| Crystal | Space group | System | observed | Method | Remark | V/N [Å^3/atom] |
|---|---|---|---|---|---|---|
| delta1-molybdenum mononitride | - | - | MoN (P63mc): volume = 10.01 Å³/atom (diffraction) | DFT-r2SCAN | - | 10.1 |
| Nb3Ni2 | I4/mmm | - | - | optB88-vdW | - | 15.4 |
| ordered Sn0.125Ge0.125Si0.75 | R3m | - | - | AM05 | - | 22.2 |
| Zn2Ga2Sn | P-3m1 | - | - | DFT-HSE06 | doubtful: it relaxed to a cell whose proportions differ from the given one's by over 8% | 20.5 |
| zinc-blende Si0.5Ge0.5 | - | +2.4% biaxial strain in the (111) plane | - | GFN1-xTB (tight binding) | - | 23.9 |
| ordered In0.25Ga0.5Al0.25Sb0.25P0.75 | Pm | - | - | PET-OMAD-S (machine-learned potential) | - | 23.3 |
| HfTa2Nb3N6 | P-6m2 | - | - | HISS | - | 10.5 |
| VGeO4 | I-4 | -2% uniaxial strain along [001] | - | DFT-HSE06 | - | 18.3 |
| zinc-blende BP | F-43m | +1% uniaxial strain along [110] | unstrained BP (F-43m): volume = 11.68 Å³/atom (diffraction) | PET-MAD-S 1.6 (machine-learned potential) | - | 11.8 |
| LuNi4Ge | F-43m | - | - | DFT-PBEsol | - | 13.0 |
| ordered Sn0.5Ge0.5 | F-43m | at 1 GPa | - | DFT-PBEsol | - | 28.0 |
| TiTa3C2 | P3m1 | - | - | SevenNet-0 (machine-learned potential) | - | 13.8 |
| LaPdGe2Sn | I4mm | - | - | r2SCAN+rVV10 | - | 21.9 |
| Na2NiZnO4 | P2/m | +1.2% uniaxial strain along [100] | - | PET-MAD-S 1.6 (machine-learned potential) | - | 10.1 |
| LaAuZnGa2 | I-4m2 | - | - | PET-OMat-S (machine-learned potential) | - | 20.7 |
| CrGeN2 | P63/mmc | - | - | DFT-PBEsol | - | 10.0 |
| ordered Hf0.5Ti1.5SiC3 | P3m1 | - | - | WC | - | 12.5 |
| Zn2Ga3ScO8 | R-3m | - | - | SevenNet-0 (machine-learned potential) | - | 11.2 |
| ordered MgS0.5Se0.25Te0.25 | I-42m | - | - | DFT-PBEsol | - | 25.8 |
| Sc5AgSe8 | F-43m | - | - | DFT-PBEsol | - | 24.5 |
| GeSi6C | R3m | +1.6% uniaxial strain along [1-100] | - | DFT (LDA) | - | 17.7 |
| Ba2FeLi | R3m | - | - | DFT-PBEsol | - | 35.7 |
| NbRu5 | P-62m | - | - | LAK | - | 14.9 |
| lead monosulfide | P21/m | at 1.5 GPa | PbS (Fm-3m) at ambient pressure: volume = 25.86 Å³/atom (120 K, diffraction) | DFT-PBEsol | - | 27.2 |
| AgZn5 | P-62m | - | - | DFT-HSE06 | - | 15.2 |
| ordered In0.5Ga0.5S | R3m | - | - | rVV10 | - | 24.7 |
| Rb4HFBr2 | P2/m | - | - | SevenNet-0 (machine-learned potential) | - | 34.5 |
| double perovskite strontium aluminum tantalate | - | -1.2% uniaxial strain along [001] | - | DFT (LDA) | - | 11.3 |
| ZnMoN2 | P63mc | +2% biaxial strain in the (10-10) plane | - | DFT-HSE06 | - | 10.7 |
| Ti3W5 | Cmmm | - | - | DFT-HSE06 | - | 15.8 |
| RuGa2 | Fddd | - | - | DFT (LDA) | - | 13.6 |
| alpha-titanium | - | +2% uniaxial strain along [0001] | unstrained Ti (P63/mmc): volume = 17.66 Å³/atom (diffraction) | DFT-r2SCAN | - | 17.5 |